First-principles data

Formula & Symmetry & Case & observed & Theory & Remark & Result \\
\hline
In2 N1 P1 & P3m1, trigonal & - & - & PBEsol & doubtful: it includes the strain energy of another functional's geometry & formation energy 0.1 eV per atom \\
MgZnO2 & P3m1 & +3% uniaxial strain along [11-20], other dimensions held & - & PBEsol & - & energy relative to the unstrained cell 6.130 meV/atom; uniaxial stress, positive in tension 5.735 GPa \\
Sr2NbPbO6 & P4/mmm & - & - & MACE-MPA-0 (machine-learned potential) & - & volume 15 Å³ per atom \\
intermetallic NiAg3 & Cmmm, orthorhombic & - & - & EAM (force field) & - & lowest optical phonon at the zone centre (negative if imaginary) 58.10 cm⁻¹ \\
Ge2 Lu2 O5 & P-3m1, trigonal & at p = 6 GPa & - & HSE06@PBE & - & calculated band gap 1.4 eV \\
As4 Mo4 P1 W1 & Cm, monoclinic & biaxially strained by +2.4% in the (001) plane & - & SCAN & - & density of states within about 0.2 eV of the Fermi level 0.397 states/eV per atom \\
molybdenum tungsten sulfide Mo2WS9 & P-3m1, trigonal & - & - & PBEsol & - & formation energy 0.0 eV per atom \\
zirconium telluride ZrTe2 & Pa-3, cubic & - & - & r²SCAN+D3(BJ) & - & shear modulus (Hill average) 25.12 GPa; Young's modulus (Hill average) 67.15 GPa; energy relative to the octahedral (1T) structure 297.2 meV/atom; Poisson's ratio (Hill average) 0.337; longitudinal speed of sound in a polycrystal 4.000 km/s; transverse speed of sound in a polycrystal 1.985 km/s \\
rock-salt EuO & - & -0.5% [111] uniaxial strain & unstrained EuO (Fm-3m): volume = 17.01 Å³/atom (diffraction) & PBE & - & volume 16 Å³ per atom \\
rutile (TiO2) & - & biaxially strained by -1.2% in the (001) plane & unstrained TiO2 (rutile, P42/mnm): smallest direct gap = 3.2 eV & GW (G0W0@PBEsol) & - & calculated smallest direct gap 3.286 eV \\
Cd2 S1 Se1 & P-4m2, tetragonal & - & - & r²SCAN+D3(BJ) & - & volume 27 Å³ per atom \\
wurtzite MgTe & P63mc & -1.5% biaxial strain in the (0001) plane & unstrained MgTe (P63mc): volume = 32.42 Å³/atom (diffraction) & PBEsol & - & volume 33 Å³ per atom \\
intermetallic Fe2CoNi & R3m, rhombohedral & - & - & r2SCAN & - & density of states within about 0.2 eV of the Fermi level 0.906 states/eV per atom; mean Fermi velocity 2.851 10⁵ m/s; spin polarisation near the Fermi level -71.29 %; largest spin moment on one atom 2.818 μB \\
β-Si3N4 & P63/m & - & Si3N4 (amorphous): electron mass = 0.5 m_e (film, approximate value) & LDA & - & electron effective mass 0.49 electron masses \\
niobium oxide Nb2O5 & Pmmn, orthorhombic & biaxially strained by +0.75% in the (010) plane & unstrained Nb2O5 (phase not stated): density = 4.47 g/cm³ (given as specific gravity) & r2SCAN & - & lattice constant a 3.850 Å; lattice constant b 12.85 Å; lattice constant c 3.999 Å; density 4.462 g/cm³; mean distance to the nearest neighbour 1.858 Å; shortest distance from O to its first shell of neighbours 1.775 Å \\
PtWSe4 & P2/m & at 4 GPa & - & optB88-vdW & - & volume 21 Å³ per atom \\